{"formula": "Ag1 I1 Po1", "sg": "P4/nmm", "xc": "r²SCAN+rVV10", "least plasma energy over polarisations [eV]": 0.18, "share of sunlight that a flat surface absorbs [%]": 38, "plasmonic quality −ε1/ε2 at 633 nm": 3.26, "reflectance at 633 nm [%]": 65}
{"formula": "B1 Be2 Cu1 S4", "sg": "P-421m", "xc": "DFT-r2SCAN", "formation energy [eV per atom]": -0.83}
{"formula": "tetragonal spinel LiZnNbO4", "sg": "P4322", "xc": "r²SCAN+rVV10", "volume [Å³ per atom]": 10.9, "measured": "volume = 11.07 Å³/atom (293 K, diffraction)"}
{"formula": "KGeH3", "sg": "Cm", "xc": "G0W0 with spin-orbit coupling", "theoretical band gap [eV]": 4.79}
{"formula": "In1 O6 Ta1 Ti1", "sg": "P21/c", "xc": "DFT-HSE06", "theoretical band gap [eV]": 5.05}
{"formula": "Al2CO", "sg": "Pna21", "xc": "DFT-r2SCAN", "density [g/cm³]": 3.06, "energy above competing phases [meV/atom]": 81, "cohesive energy [eV/atom]": 5.84, "measured": "Al2CO (wurtzite type, P63mc): density = 3.09 g/cm³ (X-ray density, x-ray diffraction)"}
{"formula": "Sc2TaN3", "sg": "P63/mmc", "xc": "DFT-r2SCAN", "root-mean-square Fermi velocity [10⁵ m/s]": 3.76}
{"formula": "Cl2 N1 Ta1", "sg": "Imm2", "xc": "r²SCAN+rVV10", "remark": "without LO-TO splitting", "highest zone-center phonon [cm⁻¹]": 824}
{"formula": "Br3 Cl3 Li4 Na2", "sg": "P3m1", "xc": "r²SCAN, of the electrons alone, at long wavelengths", "refractive index": 1.590, "birefringence": 0.002}
{"formula": "MgIn2SnP4", "sg": "Pmn21", "xc": "G0W0 with spin-orbit coupling", "theoretical band gap [eV]": 1.98}
{"formula": "Na1 P1 Zn1", "sg": "P63/mmc", "xc": "DFT-r2SCAN", "magnetic moment [μB per atom]": 0.00}
{"formula": "Al1 Cs2 F6 Li1", "sg": "P-3m1", "xc": "BSE on r²SCAN", "linear dichroism of the Li K edge [Mb]": 8.3, "depth of the Li K edge's first peak under the conduction band by the Bethe-Salpeter equation [eV]": 1.0}